Simulation summary

Q: What does r2SCAN give for rhombohedral BaMgC₂O₆ (R3̄)?
A: The cell volume per atom is 12.2 Å3/atom.
In experiments on BaMgC2O6 (R32), the volume is 12.21 Å³/atom (diffraction).

Task: estimate the HISS result for monoclinic ordered Na₀.₅Li₁.₅BF₅ (C2/m) ((001) in-plane biaxial strain of -0.5%).
Answer: cell volume per atom 10.9 Å3/atom

Task: estimate the PET-OMAD-S (machine-learned potential) result for monoclinic NbV₂Al₃ (C2/m).
Answer: cell volume per atom 14.7 Å3/atom

Q: What does HSE06 give for tetragonal Na₂LiTaS₄ (P4̄2m) (-1% [100] uniaxial strain)?
A: The cell volume per atom is 36.1 Å3/atom.

Q: What does r2SCAN+SOC give for ScV2N (Cmmm)?
A: The cell volume per atom is 13.1 Å3/atom.

Q: What does WC give for tetragonal LaIr₂B₂C (I4/mmm)?
A: The cell volume per atom is 13.0 Å3/atom.

Task: estimate the PET-MAD-S 1.6 (machine-learned potential) result for rhombohedral ordered InAs₀.₈Sb₀.₂ (R3m).
Answer: cell volume per atom 29.6 Å3/atom

Task: estimate the SOGGA result for tetragonal WZnAl₂ (I4̄m2) ((001) in-plane biaxial strain of -2%).
Answer: cell volume per atom 13.9 Å3/atom

Task: estimate the SOGGA11 result for orthorhombic Fe₆In₅Pb (Immm).
Answer: cell volume per atom 19.3 Å3/atom

Task: estimate the PBEsol result for tetragonal LaSc₂O₄I (P4/mmm).
Answer: cell volume per atom 16.7 Å3/atom

Task: estimate the r2SCAN result for monoclinic Cd₃AsClI₂ (Pm).
Answer: cell volume per atom 35.5 Å3/atom

Task: estimate the HSE06 result for orthorhombic Ru₄NiPdAl₄ (Amm2).
Answer: cell volume per atom 13.2 Å3/atom

Task: estimate the OFR2 result for tetragonal BaRu₂BP (I4mm).
Answer: cell volume per atom 18.4 Å3/atom

Q: What does HSE06 give for orthorhombic chromium tetraboride (CrB₄) (Immm) ((001) in-plane biaxial strain of +0.8%)?
A: The cell volume per atom is 7.3 Å3/atom.
As measured, unstrained CrB4 (Immm) has a volume of 7.45 Å³/atom (diffraction).

Task: estimate the vdW-DF3-opt1 result for monoclinic SrGeSb₂O₈ (C2/m).
Answer: cell volume per atom 14.0 Å3/atom

Q: What does r2SCAN give for rhombohedral SrGaB₂O₆ (R3̄) ((0001) in-plane biaxial strain of -0.5%)?
A: The cell volume per atom is 11.3 Å3/atom.

Task: estimate the PBEsol result for hexagonal CaAg₃B (P6̄m2).
Answer: cell volume per atom 17.8 Å3/atom

Q: What does HSE06 give for orthorhombic ordered ZrNbAl₀.₇₅Ga₀.₂₅ (Amm2)?
A: The cell volume per atom is 19.2 Å3/atom.

Q: What does LDA give for cubic ordered TiPtSn₀.₇₅Si₀.₂₅ (P4̄3m)?
A: The cell volume per atom is 18.3 Å3/atom.

Q: What does AM05 give for Hf2SnSb3 (P-4m2)?
A: The cell volume per atom is 23.1 Å3/atom.

Task: estimate the r2SCAN+rVV10 result for tetragonal TiCrN (P4/nmm).
Answer: cell volume per atom 10.2 Å3/atom

Q: What does HSE06 give for tetragonal NiAuSn (I4/mmm) (-1.5% [100] uniaxial strain)?
A: The cell volume per atom is 17.2 Å3/atom.

Task: estimate the LDA result for cubic AgInC₄N₄ (P4̄3m) (at p = 6 GPa).
Answer: cell volume per atom 21.7 Å3/atom

Q: What does r2SCAN give for orthorhombic ordered In₀.₅Al₀.₅As₀.₅Sb₀.₅ (Pmm2)?
A: The cell volume per atom is 28.7 Å3/atom.